First-principles data

r²SCAN+U+rVV10 predicts that Cs2CuCl4 (Pnma) has a magnetization of 0.026 T. In experiments on Cs2CuCl4 (tetragonal layered, I4/mmm), the saturation moment per atom is 0.1557 μB (in the basal plane, 2 K, SQUID magnetization). r²SCAN+rVV10 gives C21H13BF2N2S (P-1, triclinic) a boron electric field gradient (V_zz) of -0.25 ×10²¹ V/m², an EFG asymmetry parameter η at the B site of 0.87, a modulus of the boron nuclear quadrupole coupling e²Qq/h of 0.249 MHz, a highest-frequency B NQR line of 0.139 MHz, a sulfur electric field gradient (V_zz) of 18.7 ×10²¹ V/m² and an EFG asymmetry parameter η at the S site of 0.99. r²SCAN+rVV10 gives LiTl2AsI6 (R3, rhombohedral) a calculated smallest direct gap of 2.13 eV and a calculated E_gap with SO coupling of 1.76 eV. r2SCAN predicts that BaPt5Ge3 (Cmcm, orthorhombic) has a mean Ba Bader volume of 25.1 Å³, a mean Pt Bader volume of 20.4 Å³ and a mean Ge Bader volume of 14.2 Å³. r²SCAN+rVV10 predicts that C16H11BrO2 (P-1, triclinic) has an elastic stiffness constant C45 of -0.8 GPa, an elastic stiffness constant C46 of -0.6 GPa and an elastic stiffness constant C56 of -1.2 GPa. r2SCAN gives Y2Ir4GaSi3 (P-4m2, tetragonal) a volume-specific absorption cross-section σ_abs/V of a small sphere in H₂O (400–700 nm) of 17 μm²/μm³ and a volume-specific absorption cross-section σ_abs/V of a small sphere in H₂O (700–1350 nm) of 6.2 μm²/μm³. r2SCAN gives CsKIrF6 (P312, trigonal) an average electron effective mass of 38.00 mₑ. r2SCAN gives CrVO4-type InPO4 (Cmcm, orthorhombic) a density of states effective mass for electrons of 0.40 mₑ, an effective density of states at the conduction band edge at room temperature of 6.4e+18 cm^-3, an energy separation between the two lowest conduction bands of 1.15 eV, a m_h of 4.1 mₑ, a m_h* (DOS) of 9.7 mₑ and a N_v at room temperature of 7.6e+20 cm^-3. r2SCAN predicts that Y3Co2Cu (P4/mmm, tetragonal) has a modulus of the copper nuclear quadrupole coupling e²Qq/h of 13.6 MHz and a highest-frequency Cu NQR line of 6.80 MHz. r²SCAN+rVV10 gives Hg3MnS4 (Pmn21) a maximum spin moment within an atomic sphere of 4.14 μB and an energy by which the best altermagnetic configuration is favored over the best non-altermagnetic one of -3.4 meV per magnetic atom. r2SCAN predicts that Sr2MgAl (P4/mmm, tetragonal) has a reflectance (λ = 450 nm) of 58 %, a reflectance (λ = 550 nm) of 61 %, a reflectance (λ = 633 nm) of 61 % and a reflectance (λ = 650 nm) of 60 %. r²SCAN shifted to the HSE06 gap predicts that K2CdGe2O6 (C2221, orthorhombic) has a n_∞ of 1.67, an ε_inf of 2.77, an optical constant n at 589 nm of 1.69, a birefringence in the long-wavelength limit of 0.011, a birefringence at 589 nm of 0.011 and a ν_d of 36. r2SCAN predicts that La2Ni3Si6 (Cmmm, orthorhombic) has a mean La Bader volume of 20.2 Å³, a mean Ni Bader volume of 14.1 Å³ and a mean Si Bader volume of 16.5 Å³. r2SCAN gives Pt8Zn (I4/mmm, tetragonal) a plasma frequency ω_p of 6.32 eV, an rms electron group velocity at E_F of 4.98 ×10⁵ m/s, an electrical resistivity times electron MFP of 6.78 ×10⁻¹⁶ Ω m², a minimum plasma frequency of 6.18 eV, a largest intraband plasma frequency of 6.60 eV and a ρλ product along the best axis of 6.35 ×10⁻¹⁶ Ω m². r2SCAN gives half-Heusler NbCoGe an E_above_hull of 0.0 meV/atom, a cohesive energy E_c of 5.52 eV per atom and a D_calc of 8.18 g/cm^3. r2SCAN gives YbMgAu (Pnma, orthorhombic) a plasma frequency ω_p of 3.53 eV, an rms electron group velocity at E_F of 3.88 ×10⁵ m/s, an electrical resistivity times electron MFP of 16.5 ×10⁻¹⁶ Ω m², a minimum plasma frequency of 2.95 eV, a largest intraband plasma frequency of 4.08 eV and a ρλ product along the best axis of 12.4 ×10⁻¹⁶ Ω m².